First-principles data

PBE+D3(BJ) gives cubic BN (-3% uniaxial strain along [110]) a volume per atom of 5.7 Å³/atom. In the lab, unstrained BN (F-43m) shows a volume of 5.91 Å³/atom (diffraction).
rev-vdW-DF2 gives LiBGeO4 (I-4) (at 1.5 GPa) a volume per atom of 10.0 Å³/atom. Experimentally, LiBGeO4 (I-4) at ambient pressure has a volume of 9.99 Å³/atom (diffraction).